Formula & Space group & Functional & Remark & V/N [Å³/atom] & experiment \\
\hline
ordered AlAs$_{0.5}$P$_{0.5}$ & P$\bar{4}$m2 & DFT-PBEsol & - & 22 & - \\
TaNb2C3 & I4/mmm & DFT-PBE & - & 11 & - \\
AuGaTe$_2$ & P3m1 & PET-OMat-S (machine-learned potential) & - & 32 & - \\
AlB$_3$N$_4$ & P$\bar{4}$3m & PW91 & - & 7 & - \\
YAl$_2$N$_3$ & Cmc2$_1$ & DFT-PBEsol & - & 12 & - \\
HgZnTeSe & P3m1 & DFT-PBEsol & - & 29 & - \\
C49 titanium disilicide & Cmcm & SevenNet-0 (machine-learned potential) & - & 14 & TiSi2 (Fddd): volume 14.14 Å³/atom (diffraction) \\
molybdenum diarsenide & I4/mmm & MACE-MPA-0 (machine-learned potential) & - & 16 & MoAs2 (C2): volume 16.77 Å³/atom (diffraction) \\
ordered GaP$_{0.5}$As$_{0.5}$ & P3m1 & PET-MAD-S 1.6+D3(BJ) (machine-learned potential) & - & 21 & - \\
rocksalt rubidium fluoride & Fm$\bar{3}$m & DFT-PBEsol & - & 22 & volume 22.43 Å³/atom (diffraction) \\
ordered Ba$_{0.5}$Sr$_{0.5}$ZrO$_3$ & R3m & rigid-ion Morse (force field) & doubtful & 15 & - \\
Li$_4$SrN$_2$ & I4$_1$/amd & MACE-MPA-0+D3(BJ) (machine-learned potential) & - & 13 & - \\
ordered InAs$_{0.75}$P$_{0.25}$ & P$\bar{4}$3m & DFT-PBE & - & 29 & - \\
Al$_3$In$_3$P$_4$As$_2$ & Cm & DFT-PBE & - & 25 & - \\
1T-tin(IV) sulfide & - & DFT (LDA) & - & 21 & - \\
cubic perovskite caesium magnesium fluoride & - & PET-MAD-S 1.6 (machine-learned potential) & - & 15 & - \\
InGa$_2$Sb$_3$ & Imm2 & DFT-PBE & - & 32 & - \\
BaPbH$_6$ & R$\bar{3}$m & DFT-PBEsol & - & 13 & - \\
cubic strontium disilicide & - & DFT (r2SCAN) & - & 23 & volume 23.04 Å³/atom (diffraction) \\
ZrCuSi$_2$ & P4/nmm & CHGNet 0.3.0 (machine-learned potential) & - & 16 & - \\
AuCuSnBi & P3m1 & PET-OMat-S (machine-learned potential) & - & 23 & - \\
NbMoS$_3$ & P2$_1$/m & PET-OMat-S (machine-learned potential) & - & 18 & - \\
ordered Li$_2$MgSi$_{0.5}$Ge$_{0.5}$O$_4$ & Pm & SevenNet-0 (machine-learned potential) & - & 11 & - \\
InB2N3 & R-3c & rev-vdW-DF2 & - & 11 & - \\